SiSn (I212121) was studied in HSE03, where its calculated band gap equals 0.61 eV.

GeSi₁₀C (P3m1) (-3% biaxial strain in (0001), no Poisson relaxation) was studied in SOGGA (remark: without LO-TO splitting), where its top zone-centre optical mode equals 734 cm-1.

Within HSE06, Sc₂AlN₃ (Cmcm) is found to have an average electron effective mass of 0.32 m₀.

Within ωB97X, Li₂TeIBr₅ (Cm) (-2% [100] uniaxial strain) is found to have a calculated smallest direct gap of 6.752 eV.

In experiments on unstrained GdScO3 (Pnma), the highest zone-centre phonon is 669 cm⁻¹ (single crystal, polarized Raman scattering at room temperature). GdScO3 (Pnma) (+2% uniaxial strain along [100]) was studied in HSE06 (remark: without LO-TO splitting), where its top zone-centre optical mode equals 658 cm-1.

When unstrained InN (P63mc) is measured, the band gap is 0.7 eV (photoluminescence). Within HSE06, rocksalt InN (-0.8% biaxial strain parallel to (110)) is found to have a calculated smallest direct gap of 1.981 eV, an elastic strain energy of 2.026 meV/atom and a mean in-plane stress (negative in compression) of -3.280 GPa.

Within OFR2, In4AsSb3 (Pmm2) is found to have a V/N of 32.8 Å3/atom.

Hf3ZrV4Sn4 (Amm2) was studied in HSE03, where its calculated band gap equals 0.00 eV.

Within LDA, CsRbSiH₆ (F4̄3m) is found to have a V/N of 14.3 Å3/atom.

As measured, LiTaO3 (R3c) at ambient pressure has a thermal conductivity of 4.2 W/(m K) (single crystal) and a thermal conductivity of 4.4 W/(m K) (298 K). As measured, LiTaO3 (trigonal, R3c) at ambient pressure has a thermal conductivity of 4.4 W/(m K). Within r2SCAN, LiNbO3-type LiTaO₃ (at a pressure of 10 GPa) is found to have a softest optical mode frequency at q = 0 (negative if unstable) of 155.5 cm-1, an average κ_L at 300 K of 11.02 W/m·K, a lattice thermal conductivity perpendicular to the c axis at 300 K of 9.826 W/m·K, a lattice thermal conductivity parallel to c (300 K) of 13.40 W/m·K and a mean phonon thermal conductivity κ_ph at 300 K, excluding phonon-isotope scattering of 11.04 W/m·K.

Within AM05, Ca2MgN2 (C2/m) (+1% biaxial strain in the (001) plane) is found to have a V/N of 17.3 Å3/atom.

ordered Hf₀.₈Ti₀.₂S₁.₂Se₀.₈ (P3m1) was studied in r²SCAN+D3(BJ)-ATM, where its V/N equals 23.1 Å3/atom.

ZnInAlS₄ (I4̄) was studied in PBEsol (remark: doubtful), where its lattice thermal conductivity parallel to c (300 K) equals 9.123 W/m·K.

Within r2SCAN, PtPdNi₂Si₂ (P4mm) (-1.6% [001] uniaxial strain) is found to have a D(E) averaged from about 0.2 eV below to about 0.2 eV above E_F of 0.139 states/eV per atom, an orientationally averaged unscreened plasma frequency of 3.733 eV, a bare in-plane plasma frequency ω_p,ab of 3.865 eV, a c-axis Drude plasma frequency of 3.452 eV, a ρ_0λ averaged over transport directions of 26.47 10⁻¹⁶ Ω m² and a basal-plane resistivity scaling figure of merit (ρ_0λ) of 24.68 10⁻¹⁶ Ω m².

Within HSE06, D022 VAl3 (I4/mmm) (+1.6% uniaxial strain along [100], other dimensions held) is found to have a calculated band gap of 0.00 eV.

AuCuF₆ (R3̄) was studied in r2SCAN (remark: without LO-TO splitting), where its top zone-centre optical mode equals 556 cm-1.